Simulation summary

With PBEsol, we obtain for Cs2TiTeO6 (Fm-3m) a Poisson's ratio (Hill) of 0.310.

With PBEsol, we obtain for Na3H2F (P-3m1) a total (electronic + ionic) dielectric constant of 7.8.

With r²SCAN, we obtain for 9R-barium ruthenate (uniaxial [11-20] strain of -2.4%) (remark: doubtful: the average over energy may be far from the value at the Fermi level itself, and can even change the other way) a DOS near EF (about ±0.4 eV) of 0.580 states/eV per atom.

Calculations on LaTlSTe (R3m) with optB88-vdW yield a volume per atom of 33.5 Å³ per atom.

Calculations on CN (Pnnm) (uniaxial [010] strain of +1%) with MACE-MPA-0+D3(BJ) (machine-learned potential) yield a volume per atom of 6.2 Å³ per atom.

Calculations on MoV2S6 (R-3) with r2SCAN+rVV10 yield a ΔHf of -0.99 eV/atom.

With HSEsol, we obtain for GeSbS3 (R-3) a calculated VBM–CBM gap of 0.83 eV.

With r²SCAN, we obtain for Ga2AlP2Sb (I-4m2) a direction-averaged hole mass mh (harmonic mean) of 0.202 m₀.

With PET-OMAD-S (machine-learned potential), we obtain for HfNb2Al (P4/mmm) a bulk modulus K of 124 GPa.

Calculations on Rb2Sb2STe3 (P1) with PET-OMAD-S (machine-learned potential) yield a ΘD (elastic) of 113.0 K.

With PET-OMat-S (machine-learned potential), we obtain for ZrW2MoSi8 (Pmmm) a volume per atom of 14.3 Å³ per atom.

Calculations on ScGaAl (Pmma) with r2SCAN+SOC yield a volume per atom of 17.8 Å³ per atom.

With PET-MAD-S 1.6 (machine-learned potential), we obtain for tetragonal AGS (uniaxial [001] strain of +1.5%) a volume per atom of 21.6 Å³ per atom. In the lab, unstrained AgGaS2 (I-42d) shows a volume of 21.30 Å³/atom (diffraction).

Calculations on Zn2SnPbSb4 (I-4) with r²SCAN (remark: without LO-TO splitting) yield a top zone-centre optical mode of 198 1/cm.

With MACE-MPA-0 (machine-learned potential), we obtain for Tl2SbBi (I-42d) a lowest zone-center optical phonon frequency (negative if imaginary) of 18.51 1/cm.

Calculations on YAl2 (P6/mmm) (-1% biaxial strain in the (0001) plane) with LDA (remark: doubtful) yield an energy relative to the unstrained structure of 2.207 meV atom⁻¹.

Calculations on Y2LuGaN (P4/mmm) with PBEsol (remark: without LO-TO splitting) yield a top zone-centre optical mode of 464 1/cm.

With CHGNet 0.3.0 (machine-learned potential), we obtain for NaLa2TaO6 (P2_1/c) (strained +2.25% in shear between [010] and [100]) an energy relative to the unstrained structure of 0.838 meV atom⁻¹ and a shear stress τ of 0.828 GPa.

Calculations on CdB2PbO6 (R-3) (+1.2% biaxial strain parallel to (10-10)) with M06-SX yield a calculated VBM–CBM gap of 3.25 eV.

Calculations on MgTe (P4/nmm) with LDA (remark: doubtful: it relaxed to a cell whose proportions differ from the given one's by over 8%) yield a calculated VBM–CBM gap of 1.40 eV. Experimentally, MgTe (F-43m) has a band gap of 3.6 eV.

With r²SCAN, we obtain for YAuS2 (P2/m) an average Au-site bond length (4 nearest neighbors) of 2.598 Å.

With PBEsol, we obtain for PtRh2Ga (Cmmm) a ΔHf of -0.36 eV/atom.

Calculations on CdHgZn2Se4 (P-42m) (strained +4.5% in shear between [110] and [001]) with HSE06 yield a calculated lowest direct band-gap energy E_dir of 1.242 eV, an energy relative to the unstrained structure of 4.960 meV atom⁻¹ and a shear stress τ of 1.357 GPa.

Calculations on WAlSeS3 (Amm2) with r²SCAN yield a ΔHf of -0.60 eV/atom.

Calculations on indium(III) nitride (P-6m2) with LDA yield a lowest zone-center optical phonon frequency (negative if imaginary) of 207.5 1/cm.

With MACE-MPA-0 (machine-learned potential), we obtain for LaAgZn2 (R3m) (remark: without LO-TO splitting) a top zone-centre optical mode of 148 1/cm.

Calculations on InGaSSe (Pmn21) with PBEsol yield a direction-averaged hole mass mh (harmonic mean) of 0.453 m₀, an arithmetic mean of the Voigt and Reuss shear moduli of 22.94 GPa, a modulus of elasticity (Hill average) of 55.68 GPa, a Poisson's ratio (Hill) of 0.213, a longitudinal acoustic velocity (polycrystalline average) of 3.419 km s⁻¹ and a shear sound speed (polycrystalline) of 2.064 km s⁻¹.

With r²SCAN, we obtain for Mg4HgO5 (I4/m) a conduction-band effective mass of 0.32 m₀.

Calculations on MgZnSn (P6_3/mmc) with PBEsol yield a Drude ħω_p (rms average over x, y and z) of 8.207 eV, an intraband plasma frequency ωp (E ∥ ab) of 8.060 eV, a Drude plasma energy ħω_p along the c axis of 8.492 eV, a mean ρ0 × λ over crystal directions of 9.199 10⁻¹⁶ Ω m², a resistivity–mean free path product in the basal plane of 9.491 10⁻¹⁶ Ω m² and a ρ0 × λ (∥ c) of 8.666 10⁻¹⁶ Ω m².

Calculations on Rb2SnH6 (Fm-3m) (on the lattice of K2SnH6) with r²SCAN yield an average nearest-neighbor distance of 2.094 Å and an average Rb-site bond length (12 nearest neighbors) of 2.911 Å.

Calculations on Ba2CdAl2O6 (C2/m) with MACE-MPA-0 (machine-learned potential) yield a lowest zone-center optical phonon frequency (negative if imaginary) of -83.28 1/cm.

Calculations on CsBa2TaO5 (Immm) with HLE16 yield a calculated VBM–CBM gap of 3.46 eV.